Simulation summary

C1b MnRhSb, (110)-oriented surface, 8.5 Å thin film
functional: vdW-DF2
density of electronic states g(E) within roughly 0.2 eV on either side of the Fermi level: 0.777 states/eV per atom
spin polarisation in the vicinity of the Fermi level: -2.92 %
maximum local spin moment: 3.754 μ_B

La8Sb2Se5S (Fmmm, orthorhombic), near pair
functional: HSE12s
density of electronic states g(E) within roughly 0.4 eV on either side of the Fermi level: 0.455 states/eV per atom

cinnabar HgTe, Mg replacing Hg (MgHg), substitution level 1/12
functional: MACE-MPA-0 (machine-learned potential)
substitution energy E_sub: -1.19 eV

KFeSSe (P2), neutral K vacancy (site 1 of 2), 48-atom cell, from the pure elements
functional: r2SCAN+rVV10
remark: doubtful: it includes the strain energy of another functional's geometry
E_f: 3.51 eV

AlB4P3As2 (R3m), Ge substituting for P (site 1 of 3), 1 in 12
functional: RS-DDH
calculated largest eigenvalue gap in the neighborhood of the Fermi level: 0.584 eV
calculated HOMO-LUMO gap: 0.000 eV

PoHgSe2 (C2/m, monoclinic)
functional: LDA
remark: doubtful: the gap is so narrow that the bands may be inverted
electron band mass: 0.21 mₑ

Ti3TaMn2 (P4/mmm, tetragonal)
functional: HSE06
remark: doubtful: it includes the strain energy of another functional's geometry
enthalpy of formation: 0.33 eV/atom

IrCuAl2 (Cmme, orthorhombic), (110)-oriented surface, 6.4 Å thin film
functional: SevenNet-l3i5 (machine-learned potential)
E_surf: 1.25 J m⁻²

NbPd3 (Pmmn, orthorhombic)
functional: BEEF-vdW
cell volume per atom: 15.9 Å³ per atom
experiment: NbPd3 (I4/mmm): volume 14.90 Å³/atom (diffraction)

Ni11SbGe4S16 (I-4m2, tetragonal)
functional: HSE06
density of electronic states g(E) within roughly 0.4 eV on either side of the Fermi level: 0.525 states/eV per atom

Ta2VFe (P4/mmm, tetragonal), (110)-oriented surface, 6.5 Å thin film
functional: r2SCAN
remark: doubtful
vacuum work function: 4.64 eV

RhAl3S6 (R-3, rhombohedral), (11-20)-oriented surface, 12.0 Å thin film
functional: r2SCAN
electron affinity χ: 5.72 eV

CoPdNi4 (P3m1, trigonal), (11-20)-oriented surface, 3.8 Å thin film
functional: PBEsol
vacuum work function: 4.64 eV

Pt2S3 (R-3m, rhombohedral), Rh replacing Pt (RhPt) (3-fold site), substitution level 1/12
functional: HSE06
density of electronic states g(E) within roughly 0.4 eV on either side of the Fermi level: 0.178 states/eV per atom

NaFeGe2O6 (C2/c, monoclinic)
functional: HSE06
remark: not the ground state
maximum local spin moment: 4.160 μ_B
experiment: ordered moment 2.55 μB (monoclinic pyroxene, for Fe, 1.6 K, incommensurate helical model, not yet saturated, neutron powder diffraction)

KFeF3 (Pm-3m), O substituting for F, 16.7% O
functional: HSE06
density of electronic states g(E) within roughly 0.4 eV on either side of the Fermi level: 0.190 states/eV per atom
spin polarisation in the vicinity of the Fermi level: -100 %
total spin moment m_s of the cell: 9 μ_B